Calculated properties

Compound	Symmetry	System	Functional	Remark	Result
Cd3In2Se6	R3	-	r2SCAN+rVV10	-	calculated band gap 1.20 eV
N6ScY5	C2/m	-	r2SCAN+rVV10	-	bulk modulus 178 GPa
Fe5Ga2Si	C2/m	double counting: fixed, bands: r2scan, kelvin: 600	r2SCAN+DMFT at 600 K with a fixed double counting, paramagnetic	-	paramagnet's gap by DMFT 0.0 eV; paramagnet's largest lasting local moment along one axis by DMFT 2.08 μB; largest instantaneous local moment along one axis by DMFT 2.47 μB
AsPZn (112) surface	I2_12_12_1	-	r2SCAN	-	surface energy 0.59 J/m2
Cu2LaSn2	P4/nmm	-	the RPA on formation and cohesion (on r2SCAN's orbitals)	from white Sn	formation energy by the RPA -0.55 eV per atom
KMgPO4·6H2O	Pmn2_1	pH: 7	a Pourbaix diagram (r2SCAN+rVV10, with tabulated energies of ions and oxides)	-	driving force to decompose in water at pH 7 and 1.23 V 0.01 eV per atom; share of its atoms other than O and H that dissolve or leave as gas at pH 7 and 1.23 V 44 %; volume of the solids with oxygen that it turns into at pH 7 and 1.23 V, over its own 0.4
elpasolite CrF6NaRb2	-	-	r2SCAN+U	the magnetic order is undecided	largest atomic moment 2.41 μB; magnetisation 0.24 T; lead of parallel spins over the best other order 0.0 meV per magnetic atom
eta-manganese(II) nitride (001) surface	-	-	r2SCAN	-	surface energy 1.21 J/m2
B2NiTi2	Cmmm	-	r2SCAN	-	density 5.59 g/cm³; energy above competing phases 24 meV/atom; cohesive energy 6.07 eV/atom; states at Fermi level 0.61 per eV per atom
C2WY	Pnma	-	r2SCAN	-	shear modulus 122 GPa; Young's modulus 307 GPa
OsSn	P213	-	r2SCAN	-	calculated band gap 0.21 eV
Ti5Si4	P41212	(210) surface	r2SCAN	-	surface energy 2.13 J/m2
H6OsSr2	Fm-3m	-	r2SCAN	-	calculated band gap 2.78 eV
La4Ni3Sn4	R3	-	isotropic Eliashberg theory in r2SCAN	-	superconducting temperature by isotropic Eliashberg theory in r2SCAN 3.8 K
AsGaS3	Cmc2_1	-	rev-vdW-DF2	-	magnetic moment 0.00 μB/atom
AuPtTi6	Pm-3	u: 4.6, double counting: fixed, bands: r2scan, kelvin: 600	r2SCAN+DMFT at 600 K with U = 4.6 eV and a fixed double counting	-	magnetic ions' share of the states at the poorer edge of the gap by DMFT, taken as 0 if there is no gap or a wide band sets it 0.00 %
C4TaTi4	C2/m	-	r2SCAN	-	shear modulus 165 GPa; Young's modulus 398 GPa
NiSeO4 (nickel selenate)	Cmcm	-	derived from the RPA on the spins' coupling (on r2SCAN+U's orbitals)	-	lead of the best antiparallel order over parallel spins by the RPA 8 meV per magnetic atom
BrPZn2	I-42d	-	r2SCAN	-	bulk modulus 47 GPa
Ge2MgNi3	P6_3/mmc	-	r2SCAN	-	bulk modulus 124 GPa
C19Y15	P4/mnc	-	r2SCAN	-	magnetic moment 0.00 μB/atom
BaNb4O6	P4/mmm	double counting: fixed, bands: pbesol, kelvin: 600	PBEsol+DMFT at 600 K with no U on the anions and a fixed double counting, paramagnetic	-	paramagnet's gap by DMFT 0.0 eV; mass enhancement by DMFT 1.11; electronic heat capacity coefficient γ by DMFT, per formula unit 8.6 mJ/(mol K²); paramagnet's largest lasting local moment along one axis by DMFT 0.13 μB; largest instantaneous local moment along one axis by DMFT 1.588 μB
Ru2TaTi	Fm-3m	-	r2SCAN	-	shear modulus 92 GPa; Young's modulus 245 GPa
wurtzite cobalt monoxide	P6_3mc	-	PBEsol+DMFT at 600 K	-	magnetic ions' share of the states at the poorer edge of that gap 0.00 %